We ran r²SCAN on Co1 Cu3 Ni1 (Imm2) (+5.4% shear strain between [001] and [010]) and found that its average distance from each atom to its closest neighbor is 2.457 angstrom, its distance from copper to the closest atom in its first coordination shell is 2.460 angstrom and its longest Cu–neighbour distance in the first coordination sphere is 2.594 angstrom.
When Ag7Sn2 (P-3m1) is calculated with GGA-PBEsol, the calculated energy band gap is 0.0 eV.
We ran BEEF-vdW on BiP (P21/m) (at 0.5 GPa) and found that its V/N is 28 Å^3/atom.
When Pt1 S6 Sn2 (C2/m) (-0.5% biaxial strain in the (001) plane) is calculated with optPBE-vdW, the energy relative to the unstrained structure is 0.318 meV/atom and the avg. in-plane stress (+ = tension) is -0.378 GPa.
When Al2 Fe2 Ir2 Mn1 Ti1 (P-4m2) is calculated with rSCAN, the net magnetization is 0.9 Bohr magnetons per atom.
We ran HSE06 on NiRhTe (F-43m) (remark: doubtful: it includes the strain energy of another functional's geometry) and found that its formation energy per atom is -0.1 eV atom⁻¹.
We ran r²SCAN on 51R-SiC (+2.4% uniaxial strain along [0001]) and found that its energy relative to the unstrained structure is 10.13 meV/atom and its applied uniaxial stress (σ > 0 for tension) is 12.99 GPa.
We ran PET-OMat-S (machine-learned potential) on C3 Ge5 (P-43m) and found that its bulk modulus B$_0$ is 125 GPa.
We ran LDA on C$_6$H$_{18}$B$_3$Cl$_6$N$_3$Ge$_3$ (R3c) and found that its V/N is 12 Å^3/atom.
When XeC2O4F2 (C2/m) is calculated with rVV10, the V/N is 17 Å^3/atom.
We ran r²SCAN on pyrochlore Lu2V2O7 (Fd-3m) (at 8 GPa) and found that its lattice constant a is 9.807 angstrom, its D$_{calc}$ is 7.941 g/cm3, its average distance from each atom to its closest neighbor is 1.971 angstrom, its distance from oxygen to the closest atom in its first coordination shell is 1.913 angstrom, its longest O–neighbour distance in the first coordination sphere is 2.123 angstrom and its ΔV/V$_0$ is -3.358 %. When Lu2V2O7 (Fd-3m) at ambient pressure is measured, a = 9.94 Å (powder XRD).
We ran HSE06 on Cr1 N4 Ti3 (R-3m) and found that its maximum local spin moment is 2.611 μB.
When ordered LaPtSi$_{0.5}$Ge$_{1.5}$ (Amm2) is calculated with r²SCAN, the V/N is 21 Å^3/atom.
When Co2 In1 Y1 (Pmma) is calculated with AM05, the density of electronic states g(E) within roughly 0.2 eV on either side of the Fermi level is 1.415 states/eV per atom, the spin polarisation near the Fermi level is -58.97 % and the maximum local spin moment is 1.446 μB.
When ordered BCl$_{1.5}$I$_{1.5}$ (P-6) (at 1 GPa) is calculated with HSE06+D3, the calculated direct gap E$_g$,dir is 3.715 eV.
When ordered KAu$_2$As$_{0.5}$P$_{0.5}$ (C2) (C2 order) is calculated with GGA-PBEsol, the D$_{calc}$ is 6.508 g/cm3, the average distance from each atom to its closest neighbor is 2.669 angstrom, the lattice constant a is 7.816 angstrom, the b-axis lattice constant is 15.30 angstrom, the unit-cell edge length c is 13.04 angstrom and the angle β between the conventional lattice vectors a and c is 107.4 degrees.
When Ba2 Pd1 Rh1 Sn4 (Amm2) is calculated with BEEF-vdW, the V/N is 28 Å^3/atom.
We ran r²SCAN on Cr1 Si2 (Fddd) and found that its V/N is 12 Å^3/atom. As measured, Cr1 Si2 (P6422) has a volume of 12.02 Å³/atom (diffraction).
When Ga2 S3 (I4$_1$md) (+2% uniaxial strain along [001]) is calculated with mTASK, the hole conductivity effective mass (directional harmonic mean) is 0.763 m_0.
When Rb2SBr4 (I4/mmm) is calculated with rSCAN, the electron effective mass is 0.75 m_0.
When Ba1 Mn4 P4 Y1 (P4/mmm) (at 4.5 GPa) is calculated with LDA, the density of electronic states g(E) within roughly 0.2 eV on either side of the Fermi level is 0.893 states/eV per atom, the spin polarisation near the Fermi level is -13.10 % and the maximum local spin moment is 0.335 μB.
We ran HSE06 on Mg2Cr2O7 (C2/m) (spins parallel) and found that its net magnetization is 0.2 Bohr magnetons per atom.
We ran HSE06 on SrZn6 (P4/mmm) (remark: doubtful: it includes the strain energy of another functional's geometry) and found that its formation energy per atom is 0.0 eV atom⁻¹.
When Cs2 I5 Rh1 (P4/mmm) is calculated with GGA-PBEsol, the calculated energy band gap is 0.0 eV.
When Mg3 S1 Se2 (Immm) is calculated with HSE06, the photon energy at which the absorption coefficient reaches 10 μm⁻¹ is 4.866 eV, the R(589 nm) is 17.48 %, the n at 589 nm is 2.437, the optical constant k at λ = 589 nm is 0.000, the n at 193 nm is 3.509 and the optical constant k at λ = 193 nm is 2.047.
We ran N12-SX on a 2D sheet of ordered GeSe$_{0.5}$Te$_{0.5}$ (+0.75% biaxial strain in its plane) (remark: doubtful: it relaxed to a cell whose proportions differ from the given one's by over 8%) and found that its electron affinity (EA) is 3.1 eV.
We ran SevenNet-0 (machine-learned potential) on Bi2 Ni9 Zn1 (P4/mmm) (on the lattice of Ni9ZnSb2) and found that its shear modulus (VRH average) is 65.12 GPa, its Young's modulus (Voigt–Reuss–Hill average) is 175.5 GPa, its C$_{11}$ is 265.8 GPa, its C$_{12}$ is 157.8 GPa, its C$_{13}$ is 156.7 GPa and its C$_{33}$ is 255.0 GPa.
We ran GGA-PBEsol on Br3 Cl3 K2 S1 (Fmm2) (remark: doubtful) and found that its hole conductivity effective mass (directional harmonic mean) is 0.966 m_0.
We ran GGA-PBEsol on Fe1 O1 (P6$_3$mc) (on the lattice of CoO) (remark: doubtful) and found that its density of electronic states g(E) within roughly 0.2 eV on either side of the Fermi level is 1.251 states/eV per atom, its average band velocity magnitude at E$_F$ is 1.782 10⁵ m/s and its maximum local spin moment is 2.706 μB. As measured, Fe1 O1 (Fm-3m) has an ordered moment of 4.03 μB (for Fe, for the composition Fe₀.₉₉O, at 8 K, by neutron diffraction, on a powder).
When La2NiO4 (I4/mmm) (+1.8% shear strain between [100] and [001]) is calculated with BEEF-vdW (remark: not the ground state), the density of electronic states g(E) within roughly 0.2 eV on either side of the Fermi level is 0.287 states/eV per atom, the spin polarisation near the Fermi level is -59.24 %, the maximum local spin moment is 1.019 μB and the energy relative to the unstrained structure is 0.790 meV/atom. Experimentally, unstrained La2NiO4 (phase not stated) has an ordered moment of 1.68 μB (for Ni, neutron diffraction).
When Ag1 Al4 Ni1 Pt2 (Pmmm) is calculated with GGA-PBEsol, the density of electronic states g(E) within roughly 0.2 eV on either side of the Fermi level is 0.297 states/eV per atom.
We ran LDA on Na1 O1 (Cmce) and found that its electron effective mass is 0.96 m_0.